crystal	space group	case	functional	remark	result	measured
bismuth (0001) on a cubic zinc sulfide (100) substrate	-	-	r2SCAN+rVV10 with HSE06 band edges	this method failed a lab check: a barrier's change between two metals on one substrate	electron barrier 1.86 eV; hole barrier 1.54 eV	Bi on ZnS: Schottky barrier for electrons = 1.14 eV (300 K, n-type, highest reported value)
C2Cr2V	No. 63	-	DFT-PBEsol	-	volume 8.9 Å³/atom	volume = 9.27 Å³/atom (diffraction)
MnO3Zn2	No. 36	-	DFT-r2SCAN	-	volume 12.2 Å³/atom	-
tungsten in nickel at 600 K	-	-	DFT-r2SCAN	-	free energy of segregation to grain boundaries -0.230 eV; segregation energy at the deepest site -0.294 eV; volume added per dissolved atom 5.21 Å³	-
PtGe2 on InAs(001)	-	-	r2SCAN with HSE06 band edges	this method failed a lab check: a barrier's change between two contacts on one III–V crystal; this method failed a lab check: a barrier's change between two nitrides or other such compounds on Si or Ge	electron barrier -0.298 eV; hole barrier 0.547 eV	-
tantalum (110) on a hafnium oxide (110) (polar orthorhombic hafnia type) substrate	-	-	r2SCAN+rVV10	this method failed a lab check: a work of adhesion's change between two substrates	work of separation 2.35 J/m²; work of adhesion (at most twice the metal's surface energy) 2.35 J/m²; contact angle 100 degrees	-
In2OTh6	No. 225	-	DFT-r2SCAN	-	mass that the first step takes up as Mg 0.7 %	-
TiIr3 (100) on a zinc gallate (100) substrate	-	-	r2SCAN+rVV10 with HSE06 band edges	this method failed a lab check: a barrier's change between two metals on one substrate	electron barrier 0.672 eV; hole barrier 3.75 eV	-
Bi12GeO20 (110)/bismuth silicon oxide (110)	-	-	r2SCAN+rVV10	-	work of separation 1.55 J/m²; shortest distance across 2.21 Å; interface dipole -0.00727 eV	-
I-42d SiO2(101) on Immm CsS(011)	-	-	r2SCAN+rVV10	-	work of separation 0.0814 J/m²; shortest distance across 2.11 Å; interface dipole 0.738 eV	-
MgO_x-inserted amorphous SiO2/HfO2	-	-	DFT-r2SCAN	a learned potential made the glass	added thickness 1.50 Å; energy per cation from its crystalline oxide 0.069 eV	-
tantalum nitride (10-11) (P-62m)/lithium telluride (111)	-	-	r2SCAN+rVV10	-	shortest distance across 1.96 Å; interface dipole 1.31 eV	-
vertical zirconium disulfide/molybdenum diselenide heterostructure of monolayers	-	-	r2SCAN+rVV10 with HSE06 band edges	this method failed a lab check: barrier for holes	hole barrier from the lower sheet into the upper 1.32 eV	-
potassium chloride (110)/RbSmSe2 (10-14), coincidence cell 2	-	-	r2SCAN+rVV10	-	work of separation 0.368 J/m²; shortest distance across 2.91 Å; interface dipole -0.937 eV	-
Fe2NdO5Ra	No. 123	-	DFT-r2SCAN	-	volume 13.5 Å³/atom	-
SiO2	Fd-3m	(111) surface	DFT-r2SCAN	-	surface energy 1.73 J/m2	SiO2 (amorphous, fused silica): mean surface energy = 0.3 J/m² (approximate, solid-vapour)
calcium oxide (100)/barium telluride (100), coincidence cell 2	-	-	r2SCAN+rVV10	-	work of separation 0.421 J/m²; shortest distance across 2.86 Å; interface dipole -0.779 eV	-
ceria (111)/barium fluoride (111) interface	-	-	r2SCAN+rVV10 with HSE06 band edges	-	valence offset (film less substrate) 2.39 eV; conduction offset (film less substrate) -2.97 eV	-
interface of AlAs1−xSbx (x = 0.75) with HgxZn1−xTe (x = 0.375) (substrate: GaSb(110))	-	-	HSE06 + SOC	this method failed a lab check: barrier for electrons	electron barrier from the first layer into the second -0.373 eV	-
Fm-3m MgS(100) on Pa-3 MgTe2(100)	-	-	r2SCAN+rVV10 with HSE06 band edges	-	valence offset (film less substrate) -0.484 eV; conduction offset (film less substrate) 1.61 eV	-
iridium oxide (110)/niobium carbide (100)	-	-	r2SCAN+rVV10	-	work of separation 2.47 J/m²; shortest distance across 1.99 Å; contact potential 2.30 eV	-
PZr3 (201)	No. 62	-	DFT-r2SCAN	-	work function 3.60 eV	-
aluminum (111) on an alumina (01−12) (corundum type) substrate	-	-	r2SCAN+rVV10 with HSE06 band edges	-	electron barrier 3.14 eV	Al on Al2O3: Schottky barrier for electrons = 2 eV (passive film grown on the metal, in electrolyte, internal photoemission)
tantalum (110)/germanium (100), coincidence cell 3	-	-	r2SCAN+rVV10	-	shortest distance across 2.59 Å; interface dipole 0.508 eV	-
interface of CaZrxGe1−xO3 (x = 0.5) with lead titanate (substrate: CaZr0.5Ge0.5O3(001))	-	-	a dielectric-dependent hybrid + SOC	-	hole barrier from the first layer into the second -1.86 eV; theoretical first layer's gap 6.66 eV; theoretical second layer's gap 2.32 eV	-
Fm-3m NaCl(100) on F-43m ZnSe(110), fit 2	-	-	r2SCAN+rVV10 with HSE06 band edges	-	valence offset (film less substrate) -2.39 eV; conduction offset (film less substrate) 1.96 eV	-
osmium (10-10)/gallium antimonide (110)	-	-	r2SCAN+rVV10	-	shortest distance across 2.46 Å; interface dipole 1.07 eV	-
HfRh/alumina interface	-	-	DFT-r2SCAN	a learned potential made the glass; this method failed a lab check: effective work function on HfO₂	effective work function 3.95 eV	-
F-43m InP(100) on P4/nmm SnO(001)	-	-	r2SCAN+rVV10 with HSE06 band edges	-	valence offset (film less substrate) -0.767 eV; conduction offset (film less substrate) 0.373 eV	-
thorium mononitride (100)/Nb3Al2C (100)	-	-	r2SCAN+rVV10	-	work of separation 2.65 J/m²; shortest distance across 1.88 Å; contact potential -1.29 eV	-
sodium fluoride (100)/magnesium hydride (100) interface	-	-	r2SCAN+rVV10 with HSE06 band edges	-	valence offset (film less substrate) -2.80 eV; conduction offset (film less substrate) 1.15 eV	-
sodium bromide (110)/germanium monosulfide (001) interface	-	-	r2SCAN+rVV10 with HSE06 band edges	-	valence offset (film less substrate) -2.29 eV; conduction offset (film less substrate) 1.36 eV	-